compound	symmetry	case	method	remark	calculated Eg [eV]	experimental value
SiB2C4SOClF27	P1	-	r2SCAN+D4	-	5.09	-
ordered Hg0.5Zn0.5Se	P4_122	-	HSE	-	2.02	-
CuAlS2	Pmc2_1	-	HSE	-	2.93	CuAlS2 (chalcopyrite, I-42d): band gap 3.5 eV
GaAlF4	Cc	-	r²SCAN	-	3.18	-
Mg6HfS8	Fm-3m	-	HSE	-	3.38	-
La4BiHO3Te	Pmm2	-	HSE	without spin-orbit coupling	0.27	-
RaIn4Se7	P3_1	-	HSE	-	2.05	-
hexagonal Li3P	-	-	r2SCAN+rVV10	-	1.05	-
K2SiN2	Ibam	-	r²SCAN	-	2.56	-
In2GaAlP4	I-42m	-	HSE	-	2.18	Al0.25Ga0.25In0.5P (alloy, F-43m): band gap 2.25 eV (disordered alloy, at direct-indirect crossover composition)
NaC4	Pmma	-	r2SCAN+rVV10	-	0.00	-
Mg3GeSb4(BF4)4F18	P1	-	r2SCAN+rVV10	-	5.07	-
Sr3PbTe4	R-3m	-	HSE	-	2.32	-
Sn3W4S14	P312	NSP calculation	HSE06+D3	-	1.00	-
fergusonite YNbO4	-	-	HSE	-	5.22	band gap 4.56 eV (monoclinic fergusonite, powder, 300 K, diffuse reflectance)
CaSn2S4	Cmmm	-	r2SCAN+rVV10	-	0.00	-